{"compound": "titanium nitride", "space_group": "No. 225", "system": "same cell size and shape as InN", "method": "revPBE", "remark": "without LO-TO splitting", "ω_max(Γ) [cm^-1]": 124}
{"compound": "TiGeO4", "space_group": "No. 216", "system": "at 4.5 GPa", "method": "DFT-PBEsol", "remark": "without LO-TO splitting", "ω_max(Γ) [cm^-1]": 1101}
{"compound": "zincblende indium antimonide", "space_group": "No. 216", "method": "DFT-PBE", "remark": "without LO-TO splitting", "ω_max(Γ) [cm^-1]": 162, "experiment": "highest zone-centre phonon = 179.6 cm⁻¹ (zincblende, 300 K, polarized micro-Raman)"}
{"compound": "Zr4AlSn", "space_group": "No. 187", "method": "PET-OMAD-S (machine-learned potential)", "remark": "without LO-TO splitting", "ω_max(Γ) [cm^-1]": 277}
{"compound": "LuGaAl2O6", "space_group": "C2/m", "method": "SevenNet-0+D3(BJ) (machine-learned potential)", "remark": "without LO-TO splitting", "ω_max(Γ) [cm^-1]": 863}
{"compound": "ordered Sn0.25Ge0.75Te0.25Se0.75", "space_group": "No. 6", "method": "rVV10", "remark": "without LO-TO splitting", "ω_max(Γ) [cm^-1]": 198}
{"compound": "zinc-blende GaP", "space_group": "F-43m", "method": "DFT-PBEsol", "remark": "without LO-TO splitting", "ω_max(Γ) [cm^-1]": 357, "experiment": "highest zone-centre phonon = 367.3 cm⁻¹ (zinc blende, 300 K, Raman scattering)"}
{"compound": "ordered Sc0.25Al0.75N", "space_group": "No. 25", "method": "DFT-PBE", "remark": "without LO-TO splitting", "ω_max(Γ) [cm^-1]": 726}
{"compound": "Al4PN3", "space_group": "P-43m", "method": "DFT-PBE", "remark": "without LO-TO splitting", "ω_max(Γ) [cm^-1]": 578}
{"compound": "rock-salt HfC", "space_group": "Fm-3m", "method": "DFT-PBEsol", "remark": "without LO-TO splitting", "ω_max(Γ) [cm^-1]": 451}
{"compound": "ordered W0.5Mo0.5OS", "space_group": "No. 187", "system": "at 2 GPa", "method": "PBE+D3(BJ)", "remark": "without LO-TO splitting", "ω_max(Γ) [cm^-1]": 672}
{"compound": "rubidium germanium iodide", "space_group": "No. 11", "method": "PET-OMat-S (machine-learned potential)", "remark": "without LO-TO splitting", "ω_max(Γ) [cm^-1]": 173}
{"compound": "MoNiSi", "space_group": "No. 216", "method": "DFT-PBE", "remark": "without LO-TO splitting", "ω_max(Γ) [cm^-1]": 284}
{"compound": "AlCu", "space_group": "No. 166", "system": "+2.4% uniaxial deformation along [0001], cell otherwise fixed", "method": "PW91", "remark": "without LO-TO splitting", "ω_max(Γ) [cm^-1]": 277}
{"compound": "ordered WGe0.6Si1.4", "space_group": "No. 42", "method": "PET-MAD-S 1.6 (machine-learned potential)", "remark": "without LO-TO splitting", "ω_max(Γ) [cm^-1]": 418}
{"compound": "niobium oxide diiodide", "space_group": "No. 5", "method": "PBE+D3(BJ)", "remark": "without LO-TO splitting", "ω_max(Γ) [cm^-1]": 416, "experiment": "highest zone-centre phonon = 612 cm⁻¹ (Raman)"}